DFT results

Neutral interstitial Ge in Ge-I (32-atom cell, μ_i = μ_i(pure element)) was studied in PBE (remark: doubtful: it includes the strain energy of another functional's geometry), where its formation enthalpy equals 3.98 eV.
A 2D slab of Janus SnSSe (P3m1) (1L) was studied in r2SCAN+rVV10 (remark: doubtful: it includes the strain energy of another functional's geometry), where its E_f equals -0.44 eV/atom.
The (010) surface of InGaAl2P4 (Cm) (9.8 Å film) was studied in PBE, where its VBM depth below vacuum equals 5.50 eV.
Within vdW-DF-C09, beta-W-type Nb₃In is found to have a theoretical E_g of 0.00 eV. In the lab, it shows a band gap of 0 eV (a metal, no gap).
Within PBE, neutral antisite Al on the Sc sublattice in tetragonal Sc₂AlGaN₄ (P4/mmm) (supercell of 32 atoms) is found to have a theoretical widest gap in the density of states around E_F of 0.224 eV and a theoretical HOMO-LUMO gap of 0.224 eV.
A 2D slab of hexagonal BAs (P6₃/mmc) (4-layer-thick film) was studied in LDA (remark: doubtful: the reference from which the result counts may be unsound), where its cleaving energy equals 0.14 J m-2.
hexagonal PaPt₃(0001) (P6₃/mmc) (10.1 Å thick) was studied in r2SCAN, where its avg. NN distance r_NN equals 2.850 angstrom, its z_max − z_min of the slab's atomic positions equals 7.489 angstrom and its shortest nearest-neighbor distance equals 2.847 angstrom.
Within PBE, beta-MgPd₃ (remark: doubtful: it includes the strain energy of another functional's geometry) is found to have an E_f of -0.36 eV/atom.
Within HSE03, trigonal Te(0001) (P3₁21) (8.0 Å thick) is found to have an electron work function of 5.09 eV. Measurements on Te (A8, P3121) find a work function of 4.76 eV (photoelectric).
Within LDA, rhombohedral In₂Ga₂PAs₃(112̄0) (R3m) (4.1 Å thick) is found to have a VBM depth below vacuum of 5.45 eV.
The (110) surface of Hf3TiC2N2 (P4mm) (9.1 Å film) was studied in r2SCAN, where its electron work function equals 2.90 eV.
hcp Ag (P6₃/mmc) was studied in r2SCAN, where its theoretical E_g equals 0.00 eV. Experiment gives Ag (Fm-3m) a band gap of 0 eV (a metal, no gap).
An In-on-Si substitution (site 5 of 5) in monoclinic W₃GeSi₅ (Cm) (on 1 of 15 sublattice sites) was studied in PBEsol, where its energy of substitution equals 2.32 eV.
Within PBE, trigonal LaY₂LuO₆ (P3m1) is found to have an a-axis length of 3.718 angstrom and a lattice parameter c of 11.86 angstrom.
A neutral Ga-site vacancy (next to 1 Ga and 3 S) in a sheet of Ga₂SeS (supercell of 36 atoms) was studied in PBEsol (remark: doubtful), where its electron work function equals 5.99 eV.
Nowotny–Juza LiZnAs was studied in PET-OMAD-S (machine-learned potential), where its volume per atom equals 16.9 Å³ per atom.
monoclinic YGaO₃(001) (C2/m) (12.0 Å thick) was studied in HSE06@PBE, where its theoretical E_g equals 3.46 eV.
Within PBEsol, a Ge-on-B substitution in calcite-type AlBO₃ (on 1 of 8 sublattice sites) is found to have a net μ_spin per cell of 1 μ_B and a highest spin moment of any atom of 0.140 μ_B.
A Sn-on-Sb substitution in cubic pyrochlore AgSbO₃ (on 1 of 8 sublattice sites) was studied in PBEsol, where its energy of substitution equals 0.72 eV.
A sheet of PbSe (Cmcm) (3 layers) was studied in rev-vdW-DF2, where its theoretical E_g equals 0.96 eV. Measurements on bulk PbSe (cubic, Fm-3m) find a band gap of 0.28 eV (298 K).
Within PBE, Pt2Si3 (P63/mmc) is found to have an E_f of -0.52 eV/atom.
TiSiO4 (Cmmm) was studied in vdW-DF-cx, where its volume per atom equals 9.2 Å³ per atom.
Within r2SCAN+D3(BJ), trigonal Pt₂SeSTe₂ (P3m1) is found to have a volume per atom of 21.7 Å³ per atom.
Neutral antisite Hf on the Sr sublattice in tetragonal Sr₂HfSnO₆ (I4/m) (supercell of 30 atoms) was studied in PBEsol, where its average outward relaxation of the first-neighbor shell around the defect equals -0.265 angstrom and its displacement d_max of the most displaced host atom equals 0.541 angstrom.